Formula & Space group & Case & Method & V/N [A^3/atom] & observed \\
\hline
GaPO4 & I-4 & +0.5% uniaxial strain along [110] & DFT (r2SCAN) & 15.0 & unstrained GaPO4 (P3121): volume 12.60 Å³/atom (173 K, diffraction) \\
rhombohedral ordered Zn0.5Hg0.5S0.25Te0.75 & R3m & - & MACE-MPA-0 (machine-learned potential) & 30.8 & - \\
trigonal AuAgBr6 & P312 & - & DFT (LDA) & 25.0 & - \\
cubic tellurium (Te) & Pm-3m & under 3 GPa pressure & MS-PBEl & 30.2 & Te (P3121) at ambient pressure: volume 33.94 Å³/atom (diffraction) \\